Calculated properties

Crystal  Symmetry  Case  Method  Computed smallest direct gap [eV]  observed
Ga2SeS  R3m  2D slab, layer count 2  rSCAN  2.295  -
Sb2SeTe2  C2/m  sheet, 2 layers  hybrid DFT (HSE06)  0.490  bulk Sb2SeTe2 (alloy, R-3m): band gap 0.24 eV (300 K, infrared transmission)
CsLiMgS2(100)  I-4m2  film 4.2 angstroms in thickness  SCAN+rVV10  3.386  -
cesium hexachloroselenate(IV) (Cs2SeCl6)  Fm-3m  (110) surface plane, film 7.3 angstroms in thickness  HSE12s  3.883  -
AgBGeO4  I-4  (100) surface, 4.9 Å film  hybrid DFT (HSE06)  4.298  -
cubic CaZrF6  Fm-3m  (001) surface, 8.5 Å film  DFT (LDA)  6.766  -
copper indium disulfide (CuInS2)  -  (010) surface slab, approximately 8 Å thick, indexed in the unit cell of the ordered structure  HISS  2.239  -
CaO3  -  (010) surface slab, thickness ~9 Å, Se replacing the outermost O atoms  hybrid DFT (HSE06)  3.100  -